r²SCAN gives CsCl-type RuSi (Pm-3m) a lattice constant a of 2.914 Å. In experiments on it, a = 2.9 Å (α, CsCl type).
GGA-PBEsol gives rutile TiO2 with 2 Sc for Ti and 1 O vacancy in 8 formula units (lowest arrangement found, (110) film clamped to the lattice of MoO2, space group Cm, the ideal rutile cell's axes a ≤ b) (remark: not checked against measurements; for one orientation of the dopants) a lattice constant a of 5.022 Å, a lattice constant b of 5.032 Å, a lattice constant c of 2.775 Å, a volume per formula unit of 34.77 Å³ and a largest deviation of a cell angle from 90° of 7.5 degrees.
HSE predicts that wurtzite GaN co-doped with Ca (16.7% of cation sites) and Sn (16.7% of cation sites) (zero stress, one Ga32Ca8Sn8N48 special quasirandom structure (SQS)) (remark: not checked against measurements) has a lattice constant a of 3.336 Å and a lattice constant c of 5.357 Å.
r²SCAN gives ZrCo3B2 (P6/mmm) (remark: the lattice has imaginary phonons at 295 K in one or more functionals) a lattice constant a of 4.8281 Å and a lattice constant c of 3.0142 Å. Experimentally, it has a = 4.863, c = 3.043 Å (diffraction).
GGA-PBEsol predicts that polar orthorhombic (Pca21) Hf0.5Zr0.5O2 with Sr on 3.12% of the cation sites and compensating vacancies on 1.56% of the O sites ((001) film at +2% biaxial strain, one quasi-random Zr16Hf15SrO63 cell) (remark: not checked against measurements) has a lattice constant a of 5.358 Å, a lattice constant b of 5.141 Å and a lattice constant c of 5.020 Å.
r2SCAN+rVV10 predicts that erbium-doped ZrO2 in the polar Pca2_1 phase, Er on 6.25% of cation sites with compensating V_O on 1.56% of O sites ((001) film, biaxial strain ε = 0%, one quasi-random cation arrangement in a Zr30Er2O63 cell) (remark: not checked against measurements) has a lattice constant a of 5.279 Å, a lattice constant b of 5.075 Å and a lattice constant c of 5.110 Å.
DFT-LDA predicts that a (111) superlattice of perovskite SrTiO3 and CaTiO3 (1 and 3 cation planes in turn, stress-free, space group P21, pseudocubic axes a ≤ b ≤ c) (remark: not checked against measurements) has a lattice constant a of 3.783 Å, a lattice constant b of 3.795 Å, a lattice constant c of 3.795 Å, a volume per formula unit of 54.47 Å³, a mean bond angle at the anions that join octahedra of 156.4 degrees and a largest deviation of a cell angle from 90° of 0.7 degrees.
GGA-PBEsol gives zinc blende Al0.67Sc0.33N with Hf on 12.5% of the cation sites and compensating vacancies on 4.17% of the cation sites (stress-free, one quasi-random Al24Sc16Hf6N48 cell) (remark: not checked against measurements) a lattice constant a of 4.618 Å.
r²SCAN gives SrAg4Sb2 (R-3m) a lattice constant a (hexagonal axes) of 4.752 Å and a lattice constant c (hexagonal axes) of 25.328 Å.
GGA-PBEsol predicts that polar orthorhombic (Pca21) ZrO2 with V on 12.5% of the cation sites and compensating vacancies on 3.12% of the cation sites (stress-free, one quasi-random Zr27V4O64 cell) (remark: not checked against measurements) has a lattice constant a of 5.298 Å, a lattice constant b of 5.009 Å and a lattice constant c of 5.070 Å.
GGA-PBEsol predicts that rutile TiO2 ((101) film at +0.5% biaxial strain, space group P1, the ideal rutile cell's axes) (remark: not checked against measurements; its symmetry isn't settled) has a lattice constant a of 4.606 Å, a lattice constant b of 4.616 Å, a lattice constant c of 2.936 Å, a volume per formula unit of 31.22 Å³ and a largest deviation of a cell angle from 90° of 0.4 degrees.
DFT-LDA gives perovskite BaSnO3 ((001) film at -1% biaxial strain, space group I4/mcm, pseudocubic axes a ≤ b) (remark: not checked against measurements; functionals give different space groups) a lattice constant a of 4.044 Å, a lattice constant b of 4.044 Å, a lattice constant c of 4.120 Å, a volume per formula unit of 67.38 Å³ and a mean bond angle at the anions that join octahedra of 174.0 degrees.